First-principles data

Calculations on FeCoPd$_{2}$ (Cmmm) with EAM (force field) yield a volume of 13.2 Å3/atom.
With PBE, we obtain for C14 HfFe2 (P63/mmc) (+0.75% uniaxial strain along [0001]) a volume of 14.2 Å3/atom.
Calculations on cadmium telluride (P6$_{4}$22) with PBE yield a volume of 32.4 Å3/atom. In the lab, CdTe (F-43m) shows a volume of 34.01 Å³/atom (diffraction).
Calculations on ordered Cd$_{0.5}$Zn$_{0.5}$S$_{0.5}$Se$_{0.5}$ (P3m1) with LDA yield a volume of 22.6 Å3/atom.
Calculations on WNiAl2 (Fm-3m) with PBEsol yield a volume of 13.5 Å3/atom.
Calculations on InB$_{3}$N$_{3}$As (Pmm2) with LDA yield a volume of 18.1 Å3/atom.
Calculations on omega-phase titanium (biaxially strained by +1% in the (10$\bar{1}$0) plane) with MEAM (force field) yield a volume of 17.7 Å3/atom. In the lab, unstrained Ti (P63/mmc) shows a volume of 17.66 Å³/atom (diffraction).
Calculations on Si$_{8}$C$_{3}$Ge$_{5}$ (Pm) (4 GPa) with r²SCAN yield a volume of 16.6 Å3/atom.
Calculations on LiCr2InF8 (I422) (-1.2% biaxial strain in the (001) plane) with CHGNet 0.3.0 (machine-learned potential) yield a volume of 12.2 Å3/atom.
With PBE, we obtain for Cs$_{3}$La$_{3}$Si$_{2}$Br$_{4}$ (Cc) a volume of 42.0 Å3/atom.
Calculations on Fe$_{3}$Co$_{4}$Ni$_{2}$Si$_{3}$ (P$\bar{3}$m1) (biaxially strained by -2% in the (0001) plane) with PBE yield a volume of 10.9 Å3/atom.
With CHGNet 0.3.0 (machine-learned potential), we obtain for BeTeO$_{4}$ (I$\bar{4}$) a volume of 15.1 Å3/atom.
With PBE, we obtain for Mg$_{2}$Sn$_{2}$SiO$_{8}$ (C2/m) a volume of 11.8 Å3/atom.
With SevenNet-0 (machine-learned potential), we obtain for VSnS$_{4}$ (Cmmm) (6 GPa) a volume of 19.6 Å3/atom.
Calculations on Pb$_{2}$ZnSeTe$_{2}$ (I4mm) with PBE yield a volume of 30.0 Å3/atom.
With PBEsol, we obtain for TiTaWN$_{3}$ (Pm) a volume of 10.0 Å3/atom.
Calculations on Zn3Al2Ge3N8 (Cmm2) (at 7.5 GPa) with SevenNet-0 (machine-learned potential) yield a volume of 11.2 Å3/atom.
Calculations on Li$_{4}$CuAsF$_{3}$ (P6/mmm) with PET-MAD-S 1.6 (machine-learned potential) yield a volume of 12.7 Å3/atom.
Calculations on YTi$_{2}$Co$_{3}$Si$_{3}$ (Amm2) with PBE yield a volume of 14.2 Å3/atom.
With PBE, we obtain for rutile-type vanadium(II) fluoride a volume of 12.8 Å3/atom. In experiments on it, the volume is 12.44 Å³/atom (diffraction).
With rev-vdW-DF2, we obtain for ordered W$_{0.5}$Mo$_{0.5}$Se$_{0.5}$S$_{0.5}$Te (P3m1) (biaxially strained by +4.5% in the (0001) plane) a volume of 23.5 Å3/atom.
Calculations on ordered Ta$_{0.5}$Nb$_{0.5}$N (Pm) (biaxially strained by -2% in the (001) plane) with PBE yield a volume of 10.6 Å3/atom.
With r²SCAN, we obtain for InGaZnO4 (R3m) (-4.5% uniaxial strain along [0001]) a volume of 11.5 Å3/atom.
Calculations on high quartz (silica) with PBE+D3(BJ) yield a volume of 13.9 Å3/atom. In experiments on SiO2 (P6222), the volume is 13.23 Å³/atom (diffraction).